Calculated properties

Mn2B (I4/mcm), pressurized to 4 GPa by PET-OMAD-S (machine-learned potential) => volume per atom 8.4 Å³/atom [experiment: Mn2B (I4/mcm) at ambient pressure: volume 9.29 Å³/atom (diffraction)]
MoNi7 (P-6m2) by HISS => computed band-gap energy 0.00 eV
Ca2MgNi4Al3 (P-4m2), at the lattice parameters of Ca2MgPt4Al3 by TASK => near-Fermi-level density of states (DOS, window half-width ≈ 0.2 eV) 0.555 states/eV per atom
MnRuRhGa (R3m), pressurized to 3 GPa by HSE06 hybrid DFT => near-Fermi-level density of states (DOS, window half-width ≈ 0.4 eV) 0.314 states/eV per atom, largest local magnetic moment (spin contribution) 4.001 μB
UIn3 (Pm-3m) by DFT (PBEsol) (remark: not the ground state) => K_0 79 GPa
rhombohedral LaFeO3, +2% axial strain along [11-20] at fixed cross-section by r2SCAN meta-GGA => average distance from each atom to its closest neighbor 2.103 Å
cubic perovskite BaNbO3 by r2SCAN meta-GGA => mass density 6.705 g/cm3, average distance from each atom to its closest neighbor 2.220 Å, unit-cell parameter a 4.100 Å, average of the 6 shortest interatomic distances from the Nb site 2.050 Å [experiment: a = 4.093 Å (perovskite, second of two samples, powder diffraction)]
Hf5Ir4Co (P4/mmm) by r2SCAN meta-GGA (remark: not the ground state) => near-Fermi-level density of states (DOS, window half-width ≈ 0.2 eV) 0.582 states/eV per atom, spin polarization near E_F 5.78 %, largest local magnetic moment (spin contribution) 1.681 μB
FrCsMnF5 (Pmmm), at the lattice parameters of FrRbMnF5 by r2SCAN+rVV10 => largest local magnetic moment (spin contribution) 3.397 μB
Sc5AlGaN7 (R3m), biaxial ε_∥ = -0.5%, (0001) plane by r2SCAN meta-GGA => computed band-gap energy 0.61 eV
A15 Nb3Ge by optB88-vdW => computed band-gap energy 0.00 eV [experiment: band gap 0 eV (a metal, no gap)]
SnHg3S4 (P-43m), (001) biaxial strain, ε_∥ = +2%, ε_⊥ = 0 by DFT-LDA => effective mass of electrons 0.29 mₑ
perovskite KTaO3, biaxial ε_∥ = +1%, (110) plane by HSEsol => computed smallest valence-to-conduction band gap at the same k-point 3.966 eV [experiment: unstrained KTaO3 (Pm-3m): smallest direct gap 4.15 eV (295 K, spectroscopic ellipsometry)]
Mn2Ni4PtPd (Pmmm), biaxial ε_∥ = +0.75%, (001) plane by HISS => total magnetic moment per atom 1.63 μ_B/atom
Cs2PdS2 (Cmc21), biaxial ε_∥ = -3.6%, (100) plane by PET-OMat-S (machine-learned potential) => ΔE vs. the undeformed cell 16.41 meV atom⁻¹, mean in-plane normal stress in the tension-positive convention -2.533 GPa
LiMgAg2Au3 (C2) by DFT (PBEsol) => enthalpy of formation -0.24 eV per atom
WMoRuCu (Pmm2), at 2.5 GPa by PET-MAD-S 1.6 (machine-learned potential) => volume per atom 14.0 Å³/atom
Pt3Ag5 (Cmmm) by r2SCAN meta-GGA => unit-cell parameter a 7.958 Å, unit-cell edge length b 8.331 Å, lattice parameter c 3.966 Å, mass density 14.21 g/cm3, average distance from each atom to its closest neighbor 2.795 Å
Cu5Cd2Al (I4/mmm) by DFT (PBEsol) (remark: without LO-TO splitting) => highest optical phonon frequency at Γ 305 cm-1
Cs2AuH5 (I4mm), biaxial ε_∥ = -2%, (001) plane by r2SCAN meta-GGA => volume per atom 22.7 Å³/atom
Sc5HfN6 (C2/m) by PET-OMAD-S (machine-learned potential) => volume per atom 11.1 Å³/atom
K2Li2TiSe4 (C222) by DFT (PBEsol) => enthalpy of formation -1.24 eV per atom
La2PbI2 (R-3m), +1% biaxial strain in the (001) plane by GW (G0W0@r2SCAN) => computed band-gap energy 0.68 eV
ErLa2O4Cl (P4/mmm) by SevenNet-l3i5 (machine-learned potential) (remark: not the ground state) => volume per atom 18.6 Å³/atom
TaMo2 (Cmmm), on the lattice of TaNb2 by r2SCAN meta-GGA => computed band-gap energy 0.00 eV
CoPd3GeSi3 (Pm) by r2SCAN meta-GGA => near-Fermi-level density of states (DOS, window half-width ≈ 0.2 eV) 0.260 states/eV per atom
ScAg5As (P4/mmm) by r2SCAN meta-GGA => K_0 87 GPa
GaNbO4 (C2/m), biaxial ε_∥ = +4.5%, (001) plane by HSE06 hybrid DFT => computed band-gap energy 4.97 eV
Fe6In2SnSb (P-6m2), spins ferromagnetic by r2SCAN meta-GGA => enthalpy of formation 0.23 eV per atom
C6H2Br4 (P21/c) by DD-RSH-CAM => computed smallest valence-to-conduction band gap at the same k-point 5.878 eV
Ta6W (C2/m), biaxial ε_∥ = +1.5%, (010) plane by DFT (PBEsol) => near-Fermi-level density of states (DOS, window half-width ≈ 0.2 eV) 1.147 states/eV per atom, ΔE vs. the undeformed cell 6.432 meV atom⁻¹, mean in-plane normal stress in the tension-positive convention 3.798 GPa
MnFe4Al3 (P4/mmm), +2% axial strain along [001] at fixed cross-section by DFT (PBEsol) (remark: doubtful: the run may have ended in a false, metastable or unconverged electronic or spin state) => total magnetic moment per atom 0.24 μ_B/atom